Simulation summary

When ScKO2 (R-3m) is calculated with r²SCAN, the theoretical band-gap energy is 4.15 eV.
When SnPbBi2O6 (Pmm2) is calculated with PBE0, the theoretical band-gap energy is 2.46 eV.
When AlGa2P3 (P3m1) (-1.2% [1-100] uniaxial strain) is calculated with GW (G₀W₀@PBE), the theoretical band-gap energy is 2.02 eV.
When Si2CGe (R3m) (ε = +3% along [0001], all other strain components zero) is calculated with GFN1-xTB (tight binding), the theoretical band-gap energy is 0.00 eV.
When clinopyroxene MgGeO3 (C2/c) is calculated with HSE06@PBE, the theoretical band-gap energy is 4.31 eV. In the lab, MgGeO3 (Pbca) shows an optical gap of 5.68 eV (polycrystal, 295 K, diffuse reflectance).
We ran GW (G₀W₀@PBE) on zinc-blende AlP (F-43m) (+1.6% biaxial strain in the (001) plane) and found that its theoretical band-gap energy is 2.16 eV. As measured, unstrained AlP (adamantine, F-43m) has a band gap of 2.41 eV (300 K).
We ran HSE06@PBE on HfGeO4 (Cmmm) ((001)-plane biaxial strain: +1.5%) and found that its theoretical band-gap energy is 3.49 eV.
When TiHfPb2O6 (P4/mmm) is calculated with r²SCAN, the theoretical band-gap energy is 2.03 eV.
We ran HSE on B3NP2 (P3m1) and found that its theoretical band-gap energy is 1.27 eV.
When CdCaF4 (P4/mmm) is calculated with GW (G₀W₀@PBEsol), the theoretical band-gap energy is 6.96 eV.
When alpha-cristobalite-like CO2 is calculated with r²SCAN0, the theoretical band-gap energy is 10.14 eV.
We ran GGA-PBEsol on Ni6WTa (P-6m2) (-2.4% (0001) biaxial strain, out-of-plane dimension fixed) and found that its theoretical band-gap energy is 0.00 eV.
We ran rev-vdW-DF2 on Sn2SSe (Pmn21) (-1% uniaxial strain along [001]) and found that its theoretical band-gap energy is 0.66 eV.
We ran PBE0@PBE on CdMgTe2 (P3m1) and found that its theoretical band-gap energy is 2.93 eV.
When HfCl4 (P2/c) is calculated with GLLB-SC, the theoretical band-gap energy is 6.37 eV.
When Al3Ga2InN6 (Cm) (-0.5% [001] uniaxial strain) is calculated with GGA-PBEsol, the theoretical band-gap energy is 2.01 eV.
When Ga3P2As (P3m1) is calculated with GGA-PBE, the theoretical band-gap energy is 0.94 eV.
When NbTaLi2O6 (R3) (+2% [0001] uniaxial strain) is calculated with HSE06@PBE, the theoretical band-gap energy is 5.43 eV.
We ran GGA-PBEsol on Pr2ZnO4 (I4/mmm) and found that its theoretical band-gap energy is 0.00 eV.
When ZnLiSb (P63mc) is calculated with HSE06@PBE, the theoretical band-gap energy is 0.97 eV.
When a 2D form of TaMoS4 (in the MoReS4 lattice) is calculated with GGA-PBE, the theoretical band-gap energy is 0.00 eV.
We ran GGA-PBE on hexagonal Pd2Ge (P-62m) (+3% biaxial strain in the (0001) plane, other dimensions held) and found that its theoretical band-gap energy is 0.00 eV.
We ran HSE on Al3P2As (I-4m2) and found that its theoretical band-gap energy is 2.23 eV.
We ran HSE06@PBE on GeSi2N4 (P21/m) (+1.6% biaxial strain in the (001) plane) and found that its theoretical band-gap energy is 4.77 eV.
When TiO2-II is calculated with PBE0, the theoretical band-gap energy is 4.96 eV. When TiO2 (Pbcn) is measured, the band gap is 3.18 eV (powder, nanostructure, valence-loss EELS and UV-VIS diffuse reflectance).
We ran HSE06@PBE on GeHf5N8 (I-4) and found that its theoretical band-gap energy is 2.98 eV.
We ran HSE on In2PAs (P3m1) and found that its theoretical band-gap energy is 0.60 eV.
We ran LDA on tetragonal SiS2 (I-42d) (-4.5% [100] uniaxial strain) and found that its theoretical band-gap energy is 2.41 eV.
When Ge4SSe2Te (Pm) ((001)-plane biaxial strain: +0.75%) is calculated with GGA-PBEsol, the theoretical band-gap energy is 0.72 eV.
When AlGaAsSb (P3m1) (+0.8% [0001] uniaxial strain) is calculated with GGA-PBE (remark: doubtful: the gap is so narrow that the bands may be crossed or inverted), the theoretical band-gap energy is 0.12 eV.
We ran GGA-PBEsol on Li4AlGa3O8 (P1) and found that its theoretical band-gap energy is 3.65 eV.
When AlB3N4 (P-6m2) is calculated with PBE+D3(BJ), the theoretical band-gap energy is 3.38 eV.